Computed values

PET-OMAD-S (machine-learned potential) predicts that Zr4Pt7Ge6 (Im-3m) has an atomic volume of 16.5 Å^3/atom.
rVV10 gives UAu4Al (F-43m) an atomic volume of 21.0 Å^3/atom.
As measured, Bi2Se3 (R-3m) has a volume of 28.38 Å³/atom (diffraction). PET-OMat-S+D3(BJ) (machine-learned potential) predicts that rhombohedral Bi2Se3 (R-3m) has an atomic volume of 28.4 Å^3/atom.
DFT-r2SCAN gives Sn₄SSe₃ (C2/m) an atomic volume of 26.6 Å^3/atom.
In the lab, unstrained NbNi3 (Pmmn) shows a volume of 12.32 Å³/atom (diffraction). DFT-r2SCAN gives delta-NbNi₃ (-2% uniaxial strain along [100]) an atomic volume of 11.9 Å^3/atom.
SevenNet-l3i5 (machine-learned potential) predicts that K2TiBr4I2 (C2/m) (at 1.5 GPa) has an atomic volume of 32.4 Å^3/atom.
PET-OMat-S+D3(BJ) (machine-learned potential) gives tetragonal tungsten bronze K₃Li₂Nb₅O₁₅ (P4/mbm) (-1.5% biaxial strain in the (110) plane) an atomic volume of 12.8 Å^3/atom.
In the lab, Na2O (Fm-3m) shows a volume of 14.25 Å³/atom (diffraction). PET-OMAD-S (machine-learned potential) gives Na₂O (Fd3̄m) an atomic volume of 40.9 Å^3/atom.
DFT (LDA) predicts that Al₈Ge (I4/mmm) has an atomic volume of 15.9 Å^3/atom.
GFN1-xTB (tight binding) predicts that Ir₇Ga (Fm3̄m) has an atomic volume of 14.5 Å^3/atom.
PET-OMat-S (machine-learned potential) predicts that Sr2LaInTe4 (P2/m) has an atomic volume of 37.5 Å^3/atom.
DFT (LDA) gives WNi₇ (P6̄m2) an atomic volume of 10.6 Å^3/atom.
DFT-PBEsol predicts that Au₅Cu₃ (P4/mmm) has an atomic volume of 14.9 Å^3/atom.
DFT-PBEsol gives RuMo₄Ni (P3m1) an atomic volume of 14.4 Å^3/atom.
PET-OMat-S (machine-learned potential) predicts that Sc₂CuC₂ (C2/m) (-3% uniaxial strain along [001]) (remark: doubtful: it relaxed to a cell whose proportions differ from the given one's by over 8%) has an atomic volume of 13.3 Å^3/atom.
DFT (LDA) gives HfTiNbPb (P4mm) an atomic volume of 19.0 Å^3/atom.
PET-MAD-S 1.6 (machine-learned potential) gives MgLaAgSn₂ (I4̄m2) an atomic volume of 25.4 Å^3/atom.
DFT-PBEsol gives Be₂CdSe₃ (Cc) an atomic volume of 20.1 Å^3/atom.
PET-MAD-S 1.6+D3(BJ) (machine-learned potential) predicts that C₂CdN₂Se₂ (P2₁/c) has an atomic volume of 20.1 Å^3/atom.
DFT-PBEsol predicts that WMo₂Si₂C₅ (R3m) has an atomic volume of 11.6 Å^3/atom.
In experiments on C6H8N2O2 (P21/c), the volume is 9.31 Å³/atom (293 K, diffraction). PBEsol+D3 gives C₆H₈N₂O₂ (P2₁/c) an atomic volume of 8.0 Å^3/atom.
DFT-PBEsol gives Ga₂B₃N₅ (Cm) an atomic volume of 7.8 Å^3/atom.
DFT-PBEsol predicts that V₂Cr₃ (I4/mmm) (-3% biaxial strain in the (001) plane) has an atomic volume of 11.3 Å^3/atom.
MS-B86bl predicts that Ca₆CTeCl₆ (P4/mmm) has an atomic volume of 28.1 Å^3/atom.
DFT-PBEsol gives Y₆As₂SbBi₃ (C2/m) (at 1 GPa) an atomic volume of 27.3 Å^3/atom.
DFT-PBEsol gives MgAl₂Se₄ (I4̄) an atomic volume of 25.0 Å^3/atom.
When C14H8ClNO2 (P212121) is measured, the volume is 10.99 Å³/atom (294 K, diffraction). r2SCAN+D3(BJ) predicts that C14H8ClNO2 (P212121) has an atomic volume of 10.4 Å^3/atom.
DFT-HSE06 gives Sr₂Ag₂MgO₂Se₂ (I4/mmm) an atomic volume of 18.5 Å^3/atom.
optPBE-vdW predicts that Pt4Cd3Al (I4/mmm) has an atomic volume of 17.1 Å^3/atom.
DFT-PBEsol gives TiNi2Al (Fm-3m) (-0.8% biaxial strain in the (001) plane) an atomic volume of 12.3 Å^3/atom.
MACE-MPA-0 (machine-learned potential) predicts that MnNi5Cu2 (I4/mmm) has an atomic volume of 11.5 Å^3/atom.
rVV10 predicts that GeSSe (Ima2) has an atomic volume of 27.8 Å^3/atom.